Formula  Symmetry  System  Theory  Remark  Result  experiment
Au2Ag3  C2/m  (001) surface, 9.1 Å film  HSE06  -  work function 4.2 eV  -
K5HBr4  I4/mmm  (1 0 0) surface plane, 9.2 Å thick film  optB88-vdW  -  electron affinity 1.2 eV  -
CsReF6  R-3  (11-20) surface plane, 4.0 Å thick film  PBEsol  -  surface energy 0.1 J/m2  -
Sr3Bi2Se6  R-3m  As substituting for Bi, 1 in 6  HSE06+D3(BJ)  -  substitution energy 1.1 eV  -
BaLa5Sb6  C2/m  Hf substitutional on La (HfLa) (site 3 of 3), substituted fraction x = 1/15  SG4  -  density of states within about 0.4 eV of the Fermi level 0.430 states/eV per atom  -
MgSb2F8  -  sheet  r2SCAN+D3(BJ)-ATM  -  ionization energy 7.2 eV  -
Ru3Ir  P-6m2  (11-20) surface plane, 4.0 Å thick film  vdW-DF-cx  -  computed band gap 0.0 eV  -
ScPt6Zn  P4/mmm  Hg substituting for Zn, 1 in 4  r2SCAN  -  lattice constant a 3.958 Å; lattice constant c 7.895 Å; mean distance from the doped site to its 12 nearest neighbours 2.834 Å; change in volume per atom 1.396 %  -
AgGaSTe  Cc  -  LDA  -  hole mass (harmonic mean over directions) 0.134 m_e  -
PtAg  Pmmn  (0 1 0) surface plane, 11.8 Å thick film  HSE06  doubtful: the cells may differ in a second way, such as a distortion that only some of them made, so their differences needn't come from the stated change  density of states within about 0.2 eV of the Fermi level 0.368 states/eV per atom  -
Ti2CuSn  P4/mmm  Pd substitutional on Cu (PdCu), substituted fraction x = 1/8  PBEsol  -  substitution energy -0.9 eV  -
Ga3Al5P5As3  Cm  neutral missing P atom (VP) (site 1 of 5), cell size N_atoms = 32  PBEsol+D3(BJ)  doubtful  net spin moment of the cell 0.038 μB; largest spin moment on one atom 0.005 μB  -
CaNi3CuB  P6/mmm  Cd substituting for Cu, 1 in 6  r2SCAN  -  lattice constant a 5.087 Å; lattice constant c 6.820 Å; mean distance from the doped site to its 6 nearest neighbours 2.581 Å; change in volume per atom 2.052 %  -
AlGa3Se4TeS  Pm  -  HSE06  -  volume 28 Å³/atom  -
In8PAs7  Cm  Sb substituting for As (site 4 of 7), 1 in 21  HISS+SOC  -  computed widest gap near the Fermi level 0.498 eV; computed gap between filled and empty levels 0.498 eV  -
LaYSb  P4/nmm  -  HISS  -  density of states within about 0.4 eV of the Fermi level 0.615 states/eV per atom  -
Ba3Ru2BiO9  P-3m1  -  mBEEF  -  density of states within about 0.4 eV of the Fermi level 0.577 states/eV per atom  -
RuIr3O8  R-3  neutral Ru on the Ir site (RuIr), cell size N_atoms = 24  PBEsol+DMFT  -  largest lasting moment of a d shell in the paramagnet 0.432 μB; largest instantaneous moment of a d shell 1.561 μB  -
damiaoite (PtIn2)  -  Ta substitutional on In (TaIn), substituted fraction x = 1/16  HSE06  -  density of states within about 0.4 eV of the Fermi level 0.416 states/eV per atom  -
Mn2PtNi9  Cmmm  neutral missing Ni atom (VNi) (site 3 of 4), cell size N_atoms = 24  HSE03  -  density of states within about 0.4 eV of the Fermi level 0.303 states/eV per atom; spin polarisation near the Fermi level -33.75 %; net spin moment of the cell 32.44 μB; largest spin moment on one atom 4.035 μB  -
L12 NbRh3  -  -  LDA (VWN)  -  density of states within about 0.4 eV of the Fermi level 0.636 states/eV per atom  -
KTaN2  I-42d  (1 1 0) surface plane, 8.2 Å thick film  PBEsol  -  computed smallest direct gap 0.964 eV  bulk KTaN2 (Pbca): band gap = 2.5 eV (powder, diffuse reflectance)
BaCoO3  Cmcm  (1 0 0) surface plane, 11.4 Å thick film  HSEsol  -  net moment 0.6 μB/atom  -
MgPdF4  -  (010) slab, thickness ≈ 13 Å, indexed as {110} in the underlying tetragonal cell, H substituted for the outermost F  PBEsol  -  work function 5.9 eV  -